Computed values

When a sheet of In2SeS (P3m1) (2 layers) is calculated with PBE+D3(BJ), the electron affinity is 4.57 eV.

When an isolated sheet of Sc4SeTeS4 is calculated with PBE (remark: doubtful), the electron affinity is 4.93 eV.

When the (010) surface plane of monoclinic MgSc2GeO6 (P21/c, No. 14) (5.3 Å thick) is calculated with PBEsol, the electron affinity is 2.95 eV.

We ran HSE06@PBE on an isolated sheet of 2H-gallium(II) sulfide (2L) and found that its electron affinity is 3.64 eV.

When an isolated sheet of monoclinic AsP (C2, No. 5) (1 ML) is calculated with r2SCAN+D3(BJ), the electron affinity is 3.93 eV.

When a neutral Sb-on-Bi antisite (site 1 of 2) in a sheet of Bi2InSbTe6 (20-atom supercell) is calculated with PBE+D3 (remark: doubtful), the electron affinity is 4.85 eV.

We ran LDA on the (10-11) surface plane of PbSb2O6-type strontium metaantimonate (P-31m, No. 162) (3.5 Å thick) and found that its electron affinity is 4.85 eV.

We ran PBE on the (001) surface plane of B1 scandium nitride (13.5 Å thick) and found that its electron affinity is 3.56 eV.

When BaTe (cubic, Fm-3m) is measured, the electron affinity is 1.43 eV (298 K). When the (110) surface plane of rock salt barium telluride (Fm-3m, No. 225) (12.3 Å thick) is calculated with HSE06, the electron affinity is 2.36 eV.

When the (11-20) surface plane of rhombohedral CdHg4Te5 (R3m, No. 160) (9.2 Å thick) is calculated with PBEsol, the electron affinity is 4.24 eV.

When the (10-11) surface plane of rhombohedral GaAlO3 (R-3, No. 148) (8.1 Å thick) is calculated with PBE, the electron affinity is 4.63 eV.

We ran PBE on the (100) surface plane of tetragonal CdZn2S3 (I-4m2, No. 119) (3.9 Å thick) and found that its electron affinity is 3.61 eV.

We ran PBEsol on the (110) surface plane of chalcopyrite silver aluminum telluride (11.0 Å thick) and found that its electron affinity is 4.01 eV.

When a sheet of InBiBr6 is calculated with PBE+D3, the electron affinity is 4.42 eV.

We ran LAK on an isolated sheet of rhombohedral antimony telluride (R-3m, No. 166) (3L) and found that its electron affinity is 4.14 eV.

We ran rev-vdW-DF2 on an isolated sheet of orthorhombic WMo3O12 (Amm2, No. 38) (1 ML) (remark: doubtful) and found that its electron affinity is 8.19 eV.

We ran vdW-DF-cx on the (11-20) surface plane of rhombohedral In5P4Sb (R3m, No. 160) (4.2 Å thick) and found that its electron affinity is 3.45 eV.

When the (010) surface plane of orthorhombic zirconium germanate (Cmmm, No. 65) (10.0 Å thick) is calculated with PBE, the electron affinity is 6.18 eV.

In experiments on Ga2O3 (C2/m), the electron affinity is 4 eV. We ran PBEsol on the (0001) surface plane of corundum-type gallium oxide (9.0 Å thick) and found that its electron affinity is 4.07 eV.

When the (11-20) surface plane of delafossite silver aluminate (R-3m, No. 166) (7.3 Å thick) is calculated with PBE, the electron affinity is 3.82 eV.

We ran PBE on the (010) surface plane of orthorhombic Ga2AlPAs2 (Imm2, No. 44) (8.0 Å thick) and found that its electron affinity is 4.04 eV.

When the (11-20) surface of Al2GaP2As (P3m1) (5.9 Å film) is calculated with PW91, the electron affinity is 5.09 eV.

When the (11-20) surface plane of hexagonal KSr2AsI2 (P-6m2, No. 187) (9.0 Å thick) is calculated with HSE06@PBE, the electron affinity is 2.18 eV.

When the (11-20) surface plane of trigonal GaAlNAs (P3m1, No. 156) (7.0 Å thick) is calculated with RPBE, the electron affinity is 3.77 eV.

As measured, SiO2 (amorphous) has an electron affinity of 0.9 eV (298 K). When the (001) surface plane of stishovite (silica) (6.7 Å thick) is calculated with PBE, the electron affinity is 4.44 eV.

When the (11-20) surface plane of rhombohedral Cd2SSe (R3m, No. 160) (8.4 Å thick) is calculated with PBE+D3(BJ), the electron affinity is 4.24 eV.

When the (11-20) surface plane of rhombohedral GaAlSbAs (R3m, No. 160) (4.2 Å thick) is calculated with r²SCAN, the electron affinity is 3.63 eV.

In the lab, the (110) surface of ZnS (F-43m) shows an electron affinity of 3.8 eV ((110) face, photoemission ionisation energy minus band gap). We ran PBE on the (110) surface plane of zinc blende ZnS (F-43m, No. 216) (15.1 Å thick) and found that its electron affinity is 3.67 eV.

We ran PBEsol on an isolated sheet of orthorhombic LiCuHf2Se5 (Cmcm, No. 63) (2L) and found that its electron affinity is 4.35 eV.

Experimentally, Ta2O5 (phase not stated) has an electron affinity of 3.3 eV. We ran PBE on the (010) surface plane of orthorhombic tantalum pentoxide (Cmmm, No. 65) (19.7 Å thick) and found that its electron affinity is 4.61 eV.

When an isolated sheet of HZO is calculated with optB88-vdW, the electron affinity is 3.58 eV.

When a sheet of InGaSSe is calculated with PBE (remark: doubtful), the electron affinity is 4.69 eV.